[PBEsol] InSbSeTe₂ (#44), (001) in-plane biaxial strain of -1.2%: mean atomic volume = 28.1 Å³ per atom
[LDA] CaCr₄S₈ (#166), magnetic ordering: ferromagnetic: maximum local spin moment = 2.795 Bohr magnetons
[PBEsol] CoAgAl2 (P4/mmm), -3% biaxial strain in the (001) plane, other dimensions held: density of states within about 0.2 eV of the Fermi energy = 0.372 states/eV per atom, spin polarization near EF = 12.42 %, maximum local spin moment = 0.411 Bohr magnetons, E_strained − E_unstrained = 26.59 meV per atom, mean in-plane stress σ∥ (positive = tensile) = -11.24 GPa
[SCAN] Co₃PtSi₈ (#65), at 4 gigapascals: theoretical VBM–CBM gap = 0.00 eV
[PBE] cubic TaC, -1% strain applied along the [111] axis: unit-cell parameter a = 4.471 Å, ρ_calc = 14.34 g cm⁻³, average nearest-neighbor distance ⟨dNN⟩ = 2.236 Å, minimum first-shell distance around Ta = 2.236 Å, distance from tantalum to the furthest atom in its first coordination sphere = 2.236 Å, mean strain normal to the load axis = 0.292 %; vs expt.: unstrained TaC (B1 (NaCl), Fm-3m): a = 4.455 Å (MC_x); unstrained TaC (Fm-3m): density 14.3 g/cm³ (298 K)
[PET-OMAD-S (machine-learned potential)] ordered Cd₁.₅Zn₁.₅CTe (#35), (001) in-plane biaxial strain of +1.2%: E_strained − E_unstrained = 1.929 meV per atom, mean in-plane stress σ∥ (positive = tensile) = 1.315 GPa
[SevenNet-0 (machine-learned potential)] RuCr₂MoN₄ (#25) (remark: without LO-TO splitting): highest optical phonon frequency at Γ = 561 1/cm
[rSCAN] cubic SrHfO3 (Pm-3m) (remark: without LO-TO splitting): highest optical phonon frequency at Γ = 601 1/cm
[r2SCAN] WN (P63mc): unit-cell parameter a = 2.899 Å, unit-cell edge length c = 6.421 Å, ρ_calc = 14.06 g cm⁻³, average nearest-neighbor distance ⟨dNN⟩ = 1.992 Å; vs expt.: WN (phase not stated): density 15940 kg/m³
[PET-MAD-S 1.6 (machine-learned potential)] ordered SrPd₂AsSb₀.₅P₀.₅ (#99), (100) in-plane biaxial strain of +1.6%: mean atomic volume = 20.7 Å³ per atom
[revPBE] CoNi₂Si₆ (#139): density of states within about 0.2 eV of the Fermi energy = 0.171 states/eV per atom
[r2SCAN] Sc₂InN₃ (#164), +2% strain applied along the [0001] axis: electron effective mass = 0.53 m0
[PET-OMat-S (machine-learned potential)] 4H-SiC, initial symmetry P63mc, configuration 1: E − E(P3m1) = 1.78 meV per atom
[PBE] ordered Hf₀.₅Zr₀.₅GeO₄ (#119) (remark: doubtful: it includes the strain energy of another functional's geometry): heat of formation = -2.51 eV/atom
[LDA] CoNi₃ (#166), (0001) in-plane biaxial strain of +1.5%: magnetic moment per atom = 0.82 μB per atom; vs expt.: unstrained Co0.25Ni0.75 (alloy, Fm-3m): saturation moment per atom 0.89 μB
[WC] ordered SnS₁.₂₅Se₀.₇₅ (#8), -1.2% strain applied along the [010] axis: theoretical minimum direct energy gap = 0.455 eV; vs expt.: unstrained SnS1.25Se0.75 (alloy, P-3m1): optical gap 1.71 eV (300 K, piezoreflectance)
[PW91] Ag₂CuIn (#156): density of states within about 0.4 eV of the Fermi energy = 0.297 states/eV per atom
[rev-vdW-DF2] ordered SnS₀.₇₅Se₁.₂₅ (#8) (remark: doubtful): electron effective mass = 0.31 m0
[PBE+D3(BJ)] GaBNP (#187), (0001) in-plane biaxial strain of +0.5%: reciprocal of the direction-averaged inverse hole effective mass = 0.248 m0, E_strained − E_unstrained = 1.270 meV per atom, mean in-plane stress σ∥ (positive = tensile) = 2.673 GPa
[PBE] Li3Te4TaO12 (P1), -1.5% biaxial strain in the (001) plane: distance from lithium to the furthest atom in its first coordination sphere = 2.072 Å, εzz (z normal to the (001) plane) = 0.982 %
[MS2] LiCo₃C (#221), magnetic ordering: ferromagnetic (remark: doubtful): mean atomic volume = 10.7 Å³ per atom
[PBE] MgMnOSe (#6), (010) in-plane biaxial strain of +2%: distance from magnesium to the furthest atom in its first coordination sphere = 2.189 Å, εzz (z normal to the (010) plane) = -1.139 %
[PBE] Ba₂SnS₄ (#40): ρ_calc = 3.976 g cm⁻³, average nearest-neighbor distance ⟨dNN⟩ = 2.606 Å, unit-cell parameter a = 10.45 Å, lattice constant b = 10.93 Å, unit-cell edge length c = 7.628 Å, average distance from the Ba site to its first coordination shell = 3.193 Å; vs expt.: Ba2SnS4 (α, modified β-K2SO4 type, P21/c): density 4.09 g/cm³
[rSCAN] CuAlCl₄ (#112), +0.5% strain applied along the [001] axis: theoretical minimum direct energy gap = 3.239 eV; vs expt.: unstrained CuAlCl4 (P-42c): optical gap 4.3 eV (powder, diffuse reflectance edge)
[r2SCAN] SnPtS₄, freestanding sheet, uniaxially strained by +2% along a shortest lattice vector: electron affinity = 4.98 eV
[PBE] ordered Cd₀.₂₅Zn₀.₇₅Se₀.₇₅Te₀.₂₅ (#25): mean atomic volume = 26.5 Å³ per atom
[PBE] cubic SrZrO₃, (111) biaxial strain, ε∥ = +3%, ε⊥ = 0: electron effective mass = 0.53 m0
[optB86b-vdW] Al₂Ru (#225): elastic stiffness constant C44 = 40.11 GPa, ν_VRH = 0.359, speed of sound (longitudinal, polycrystalline) = 5.983 km s⁻¹, transverse elastic wave velocity in the polycrystal = 2.805 km s⁻¹, Debye temperature from elastic constants = 368.3 K; vs expt.: Al2Ru (orthorhombic TiSi2 type, Fddd): Debye temperature 520 K (ceramic, from elastic constants, ultrasonic pulse echo)
[PBEsol] K₃TaO₈ (#121), (001) biaxial strain, ε∥ = +1.5%, ε⊥ = 0: E_strained − E_unstrained = 2.170 meV per atom, mean in-plane stress σ∥ (positive = tensile) = 1.463 GPa
[PBE+U] Bi₂MnFeO₆ (#14): heat of formation = -1.73 eV/atom
[PET-OMat-S (machine-learned potential)] Ti₄NbN₅ (#166), +1.6% strain applied along the [0001] axis: E_strained − E_unstrained = 2.444 meV per atom, σ (uniaxial, tension positive) = 4.966 GPa
[PBE] TiNb2N3 (Immm), -1% uniaxial strain along [001]: unit-cell parameter a = 3.084 Å, lattice constant b = 4.367 Å, unit-cell edge length c = 9.240 Å, ρ_calc = 7.359 g cm⁻³, average nearest-neighbor distance ⟨dNN⟩ = 2.149 Å, minimum first-shell distance around Nb = 2.188 Å